{"formula": "ScAsO3", "sg": "#160", "xc": "HSE12s", "computed band gap [eV]": 5.81}
{"formula": "ScTl5S4", "sg": "C2/m", "case": "sheet, 1 layer", "xc": "TASK", "computed band gap [eV]": 1.65}
{"formula": "SnPt2La5", "sg": "#69", "case": "neutral antisite Sn on the Pt sublattice (SnPt) (site 2 of 2), 32-atom cell", "xc": "r2SCAN+SOC", "D(E) averaged from about 0.4 eV below to about 0.4 eV above EF [states/eV per atom]": 0.969}
{"formula": "Y2RuF2", "sg": "I4/mmm", "case": "(100) surface, 12.2 Å film", "xc": "PET-MAD-S 1.6 (machine-learned potential)", "surface energy [J m⁻²]": 1.18}
{"formula": "MoHf10Ge5", "sg": "#6", "case": "middle pair", "xc": "SevenNet-0 (machine-learned potential)", "defect–defect interaction energy (negative if attractive) [eV]": 0.231}
{"formula": "AlB2-type niobium diboride", "xc": "LAK", "D(E) averaged from about 0.4 eV below to about 0.4 eV above EF [states/eV per atom]": 0.307}
{"formula": "1T-PtS2", "sg": "P-3m1", "case": "Fe substituting for Pt, 1 in 9", "observed": "undoped PtS2 (P-3m1): band gap 0.7 eV (powder, quoted from Hulliger)", "xc": "DD-r2SCANH", "remark": "doubtful: the moment doesn't fit the electron count, so bands are partly filled on this k-mesh", "computed maximum gap around the Fermi energy [eV]": 0.635, "computed energy gap between occupied and unoccupied states [eV]": 0.000, "total spin magnetic moment of the cell [μB]": 1, "highest spin moment of any atom [μB]": 1.125}
{"formula": "Cu3Pt2", "sg": "#123", "xc": "PBEsol", "enthalpy of formation [eV per atom]": -0.10}